## Tl2HgF6 [F-43m]
HSE06 hybrid DFT results
theoretical band gap: 2.91 eV

## TiAuAl [P63/mmc]
r2SCAN meta-GGA results
theoretical band gap: 0.00 eV

## CsMoF4 [Immm]
r2SCAN meta-GGA results
theoretical band gap: 2.59 eV

## ThRu4P12 [Im-3]
HSE06 hybrid DFT results
theoretical band gap: 0.38 eV

## Li5BO4 [Aea2]
r2SCAN+rVV10 results
theoretical band gap: 5.86 eV

## Tl2BrCl [Fm-3m]
G0W0 with spin-orbit coupling results
theoretical band gap: 2.71 eV

## Tc2NiBe3 [P63/mmc]
r2SCAN meta-GGA results
theoretical band gap: 0.00 eV

## KLiCd3S4 [R3m]
HSEsol results
theoretical band gap: 2.42 eV

## RbBF4 [P42/nmc]
HSE06 hybrid DFT results
theoretical band gap: 10.09 eV

## CoNiSi [Pnma]
r2SCAN meta-GGA results
theoretical band gap: 0.00 eV

## AgCuS [Cmcm]
HSE06 hybrid DFT results
theoretical band gap: 1.61 eV
observed: AgCuS (room-temperature orthorhombic (beta), Cmc21): band gap 0.9 eV (optical diffuse reflectance)

## BeCl2 [Fdd2], no spin
GGA-PBE results
theoretical band gap: 6.41 eV

## layered perovskite Sr2TiO4
HSE06 hybrid DFT results
theoretical band gap: 3.57 eV
observed: optical gap 3.46 eV (from a Tauc plot for an indirect gap, at an unstated temperature, by diffuse reflectance, on a powder)

## As4TeSe5 [P1]
r2SCAN meta-GGA results
theoretical band gap: 1.57 eV
observed: As2Se2.5Te0.5 (alloy, amorphous): optical gap 1.13 eV (298 K, photon energy where absorption coefficient is about 8 cm-1, optical transmission)

## Cu2HgSiS4 [Pmn21]
r2SCAN meta-GGA results
theoretical band gap: 0.73 eV

## KNa2Zn3Sb3 [P-6m2]
DD-r2SCANH with spin-orbit coupling results
theoretical band gap: 1.30 eV

## KFe2S4 [I4/m]
r2SCAN+rVV10 results
theoretical band gap: 0.00 eV

## RbAlSb2 [P-421m]
HSE06 hybrid DFT results
theoretical band gap: 1.78 eV

## Hf3GeO8 [P-43m]
GGA-PBE results
theoretical band gap: 4.31 eV

## Cd2HfTiO6 [R3]
HSE06 hybrid DFT results
theoretical band gap: 4.07 eV

## Cs3KAu4 [Pm-3m]
GGA-PBE results
theoretical band gap: 1.69 eV

## HBO2 [P21]
HSE06 hybrid DFT results
theoretical band gap: 8.43 eV

## AlBO3 [C2/m]
HSE06 hybrid DFT results
theoretical band gap: 8.04 eV

## CoSbO4 [I41md], spin-unpolarized
r2SCAN+U results
theoretical band gap: 2.06 eV

## CaBeO2 [I-42d]
r2SCAN meta-GGA results
theoretical band gap: 5.49 eV

## Ba2GaSi3 [Pmm2]
r2SCAN meta-GGA results
theoretical band gap: 0.00 eV

## RbAu2Br5Cl2 [C2/c]
HSE06 hybrid DFT results
theoretical band gap: 1.56 eV

## Li7Mn3N6 [P-31m]
r2SCAN meta-GGA results
theoretical band gap: 0.00 eV

## AuTeCl [P-3]
r2SCAN+D4 results
theoretical band gap: 1.01 eV

## ThI3F [C2/m]
rev-vdW-DF2 results
theoretical band gap: 1.98 eV

## Cs3Sc2Sb3 [C2/m]
HSE06 hybrid DFT results
theoretical band gap: 1.46 eV

## Rh2P [Fm-3m]
GGA-PBE results
theoretical band gap: 0.00 eV
observed: band gap 0 eV (C1, a metal, no gap)